Relaxed structures from a DFT study of H on Se's site in PbSe (Fm-3m)

They can include metastable forms and reference structures, such as a clean host or a free molecule. Learned potentials proposed many of the starting structures, and made any amorphous part.

A periodic cell (HPb27Se26, net moment 1 μB), relaxed in HSE06:
54
Lattice="9.2109 0 -9.2109 0 9.2109 -9.2109 9.2109 9.2109 0" pbc="T T T"
Pb 15.374 15.35 -18.376
Se 9.156 9.197 -15.412
Se 15.29 15.373 -15.358
Pb 6.184 9.195 -15.307
Pb 12.329 15.379 -15.305
Pb 15.184 12.341 -15.204
H 13.058 12.576 -14.573
Se 12.281 9.231 -12.38
Pb 12.433 12.34 -12.449
Se 9.201 6.16 -12.329
Se 6.123 9.228 -12.298
Pb 9.271 9.235 -12.262
Se 9.227 12.294 -12.347
Se 15.372 12.286 -12.263
Pb 9.259 15.35 -12.261
Se 12.274 15.371 -12.343
Pb 6.23 6.198 -12.193
Pb 12.342 6.179 -12.228
Pb 3.118 9.195 -12.237
Pb 6.224 12.303 -12.201
Se 9.145 3.066 -9.276
Se 3.01 9.196 -9.263
Se 9.157 9.217 -9.264
Se 9.161 15.353 -9.26
Pb 6.125 3.085 -9.186
Pb 9.226 6.135 -9.197
Se 12.234 6.149 -9.25
Se 6.092 6.162 -9.22
Pb 0.005 9.209 -9.209
Pb 6.162 9.236 -9.152
Pb 12.295 9.199 -9.223
Se 15.287 9.226 -9.219
Se 6.074 12.295 -9.195
Pb 9.192 12.286 -9.233
Se 12.226 12.278 -9.169
Pb 12.3 15.326 -9.211
Pb 9.098 3.061 -6.171
Se 9.171 6.149 -6.188
Se 3.023 6.176 -6.186
Se 12.212 9.081 -6.206
Pb 12.22 12.226 -6.205
Se 9.253 12.279 -6.195
Se 6.226 3.084 -6.135
Pb 6.193 6.179 -6.083
Pb 3.066 9.027 -6.143
Se 6.039 9.231 -6.139
Pb 9.198 9.198 -6.129
Pb 9.211 15.325 -6.124
Pb 0.028 3.085 -3.09
Se 6.13 6.157 -3.081
Se 9.203 9.226 -3.134
Se 3.077 3.083 -2.987
Pb 6.205 9.196 -3.008
Pb 3.042 3.062 -0.116

A periodic cell (HPb27Se26, charge +1), relaxed in DD-RSH-CAM:
54
Lattice="9.2109 0 -9.2109 0 9.2109 -9.2109 9.2109 9.2109 0" pbc="T T T"
Pb 9.234 9.225 -18.401
Pb 15.388 15.359 -18.362
Se 9.162 9.203 -15.41
Se 15.261 15.351 -15.362
Pb 9.221 6.16 -15.329
Pb 6.206 9.192 -15.299
Pb 15.193 12.285 -15.19
H 13.002 12.238 -14.636
Se 12.266 9.22 -12.367
Se 9.216 12.28 -12.359
Pb 12.45 12.285 -12.448
Se 12.268 15.351 -12.369
Se 9.194 6.138 -12.349
Se 6.112 9.229 -12.307
Se 15.365 12.281 -12.268
Pb 6.221 6.191 -12.205
Pb 12.339 6.186 -12.214
Pb 3.126 9.192 -12.216
Pb 9.269 9.228 -12.247
Pb 6.234 12.296 -12.194
Pb 9.274 15.359 -12.248
Se 9.133 3.066 -9.285
Se 12.22 6.149 -9.256
Se 3.009 9.202 -9.257
Se 9.15 9.209 -9.27
Se 9.149 15.348 -9.271
Pb 6.143 3.084 -9.184
Se 6.069 6.138 -9.227
Pb 3.095 6.16 -9.201
Pb 9.235 6.15 -9.189
Pb 6.178 9.228 -9.156
Pb 12.305 9.223 -9.201
Se 15.281 9.211 -9.227
Se 6.06 12.28 -9.204
Pb 9.204 12.295 -9.223
Se 12.208 12.281 -9.162
Se 6.222 3.075 -6.165
Pb 9.094 3.083 -6.15
Se 9.162 6.149 -6.199
Se 3.003 6.227 -6.204
Se 6.053 9.219 -6.153
Se 12.216 9.167 -6.202
Se 9.262 12.281 -6.211
Pb 12.243 12.32 -6.185
Pb 6.208 6.186 -6.087
Pb 12.316 6.297 -6.106
Pb 3.106 9.118 -6.106
Pb 9.222 9.222 -6.119
Pb 0.032 3.084 -3.073
Se 6.112 6.127 -3.096
Se 9.193 9.212 -3.138
Se 3.045 3.076 -2.99
Pb 6.223 9.186 -2.992
Pb 3.066 3.084 -0.117

A periodic cell (HPb27Se26, net moment 1 μB), relaxed in DD-RSH-CAM:
54
Lattice="9.2109 0 -9.2109 0 9.2109 -9.2109 9.2109 9.2109 0" pbc="T T T"
Pb 15.37 15.353 -18.376
Se 9.159 9.195 -15.41
Se 15.291 15.375 -15.353
Pb 6.176 9.2 -15.309
Pb 12.323 15.353 -15.311
Pb 15.189 12.337 -15.214
H 13.053 12.581 -14.578
Se 12.286 9.231 -12.38
Se 9.233 12.295 -12.35
Pb 12.423 12.336 -12.444
Se 9.207 6.159 -12.328
Se 6.127 9.228 -12.293
Pb 9.269 9.233 -12.267
Se 15.375 12.286 -12.26
Pb 9.26 15.352 -12.265
Se 12.279 15.373 -12.342
Pb 6.226 6.193 -12.197
Pb 12.34 6.176 -12.234
Pb 3.116 9.2 -12.245
Pb 6.22 12.302 -12.205
Se 9.143 3.066 -9.278
Se 3.012 9.195 -9.26
Se 9.159 9.216 -9.263
Se 9.162 15.353 -9.259
Pb 6.122 3.084 -9.184
Pb 9.223 6.135 -9.201
Se 12.235 6.148 -9.245
Se 6.093 6.161 -9.215
Pb 6.157 9.235 -9.153
Pb 12.291 9.201 -9.224
Se 15.288 9.226 -9.215
Se 6.071 12.296 -9.19
Pb 9.188 12.286 -9.236
Se 12.225 12.278 -9.177
Pb 12.296 15.327 -9.212
Pb 9.124 3.061 -6.178
Se 9.175 6.148 -6.186
Se 3.025 6.177 -6.184
Se 12.212 9.075 -6.206
Pb 12.232 12.226 -6.193
Se 9.246 12.278 -6.197
Se 6.226 3.086 -6.131
Pb 6.187 6.176 -6.085
Pb 3.061 9.047 -6.148
Se 6.039 9.231 -6.135
Pb 9.197 9.2 -6.132
Pb 9.21 15.326 -6.128
Pb 0.03 3.084 -3.093
Se 6.135 6.156 -3.076
Se 9.207 9.226 -3.132
Se 3.081 3.085 -2.987
Pb 6.204 9.2 -3.009
Pb 3.036 3.061 -0.09
Pb 0.001 -0.001 -0.001
